Calculated properties

Task: estimate the r2SCAN meta-GGA result for SnCdS (P3m1) (biaxially strained by +2.4% in the (0001) plane).
Answer: lattice constant a 3.987 Å, lattice constant c 5.335 Å, density 5.949 g/cm³, mean distance to the nearest neighbour 2.815 Å, shortest distance from Sn to its first shell of neighbours 2.845 Å and longest distance from Sn to its first shell of neighbours 3.095 Å

Q: What does evGW@r2SCAN give for Pb2AlTaO6 (P4/mmm)?
A: The calculated smallest direct gap is 3.239 eV and the median energy of the optical transitions is 8.155 eV.

Task: estimate the SevenNet-l3i5 (machine-learned potential) result for Pd4Mo4VTi3 (P-1).
Answer: volume 15.6 Å³/atom

Q: What does DFT-LDA give for Ni2PtIrSi5 (Imm2)?
A: The calculated band gap is 0.00 eV.

Task: estimate the DFT (PBEsol) result for Cd5Mg2STe6 (Cm) (+1% uniaxial deformation along [010]).
Answer: volume 32.2 Å³/atom

Q: What does r2SCAN meta-GGA give for HgMgGe2P4 (I-4)?
A: The formation energy is -0.20 eV/atom.

Q: What does r2SCAN meta-GGA give for tetragonal CaTiO3 (I4/mcm) (+0.75% shear strain between [100] and [001])?
A: The energy relative to the unstrained cell is 0.221 meV/atom and the shear stress is 0.874 GPa.

Task: estimate the M06 result for AuIn5S4Se4 (P-42m).
Answer: calculated smallest direct gap 1.699 eV

Q: What does r2SCAN meta-GGA give for CsPCl6 (F-43m)?
A: The bulk modulus is 6 GPa.

Q: What does DFT (PBEsol) give for Ga2PtNiZr8 (P422)?
A: The bulk modulus is 126 GPa.

Task: estimate the PET-OMat-S (machine-learned potential) result for Cr2CuN (Pmmn) (remark: without LO-TO splitting).
Answer: highest zone-center phonon 613 cm-1

As measured, AuCu3 (fcc, Fm-3m) has a Young's modulus of 114.74 GPa (polycrystal).
Q: What does DFT (PBEsol) give for AuCu3 (Pmm2)?
A: The density of states within about 0.2 eV of the Fermi level is 0.333 states/eV per atom, the shear modulus (Hill average) is 45.50 GPa, the Young's modulus (Hill average) is 125.1 GPa, the Poisson's ratio (Hill average) is 0.374, the longitudinal speed of sound in a polycrystal is 4.271 km/s and the transverse speed of sound in a polycrystal is 1.915 km/s.

Task: estimate the PBEsol0 result for InAuGeSe2S2 (C2) (+0.8% uniaxial deformation along [100]).
Answer: calculated band gap 2.31 eV

Task: estimate the HSE06 hybrid DFT result for Nb2Co2GaAs (I-42d).
Answer: formation energy -0.44 eV/atom

Task: estimate the TPSSh result for Al2Tl2Se3S (Pm).
Answer: calculated smallest direct gap 3.161 eV and median energy of the optical transitions 5.703 eV

Q: What does DFT (PBEsol) give for Ba2SrZr3O9 (Pmm2) (remark: doubtful)?
A: The hole mass (harmonic mean over directions) is 1.387 m_e.

Task: estimate the HSEsol result for GaZn2Y3 (P-3m1).
Answer: volume 22.2 Å³/atom

Task: estimate the optB86b-vdW result for Zr5Te4 (I4/m) (-4.5% biaxial strain in the (001) plane, other dimensions held).
Answer: density of states within about 0.2 eV of the Fermi level 0.570 states/eV per atom

Q: What does HSE06 hybrid DFT give for In5As3S3 (Pmm2) (biaxially strained by +2.4% in the (010) plane)?
A: The volume is 29.8 Å³/atom.

Task: estimate the vdW-DF-cx result for C6H12 (P21/c).
Answer: electron effective mass 2.57 m_e

Task: estimate the PBEsol+SOC result for Co4WTa5 (P4/mmm) (keeping the Ta5WMo4 lattice).
Answer: magnetic moment 0.66 μB/atom

Task: estimate the CHGNet 0.3.0+D3(BJ) (machine-learned potential) result for SNAS (Sr3Al3Si2NbO14).
Answer: shear modulus (Hill average) 41.45 GPa, Young's modulus (Hill average) 108.6 GPa, elastic constant C11 139.3 GPa, elastic constant C12 61.08 GPa, elastic constant C13 74.19 GPa and elastic constant C33 167.4 GPa

Task: estimate the DD-r2SCANH result for BaAl2SnO6 (R-3) (on the lattice of BaAl2PbO6).
Answer: calculated band gap 6.65 eV

Task: estimate the rev-vdW-DF2 result for ScB3N4 (Imm2).
Answer: volume 10.4 Å³/atom

Q: What does HSE12s give for UAuAs2 (P4/nmm)?
A: The magnetic moment is 0.55 μB/atom.

Q: What does DFT (PBEsol) give for In2AuPdZr2Mg2 (P-4m2)?
A: The formation energy is -0.41 eV/atom.

Task: estimate the DFT-LDA result for AlGaS2Se (Cm).
Answer: calculated band gap 0.87 eV

Task: estimate the DFT (PBEsol) result for Ni7Pt3Fe2 (C2/m).
Answer: lowest optical phonon at the zone centre (negative if imaginary) 83.19 cm⁻¹

Task: estimate the DFT-LDA result for Hf2NbGa (Cmcm).
Answer: density of states within about 0.2 eV of the Fermi level 0.835 states/eV per atom

Q: What does r2SCAN meta-GGA give for La5As4Bi (I4/mmm)?
A: The lattice constant a is 4.455 Å, the lattice constant c is 31.41 Å, the density is 6.408 g/cm³, the mean distance to the nearest neighbour is 3.082 Å, the shortest distance from Bi to its first shell of neighbours is 3.150 Å and the longest distance from Bi to its first shell of neighbours is 3.290 Å.

Q: What does HSE06+D3 give for ZnAs2Te (R3m) (+0.5% biaxial strain in the (0001) plane)?
A: The calculated smallest direct gap is 1.143 eV, the hole mass (harmonic mean over directions) is 0.261 m_e, the energy relative to the unstrained cell is 0.394 meV/atom and the mean in-plane stress, positive in tension is 0.578 GPa.

In experiments on SiSe2 (Ibam), the volume is 28.25 Å³/atom (diffraction).
Task: estimate the rVV10 result for silicon(IV) selenide (P-3m1).
Answer: volume 22.4 Å³/atom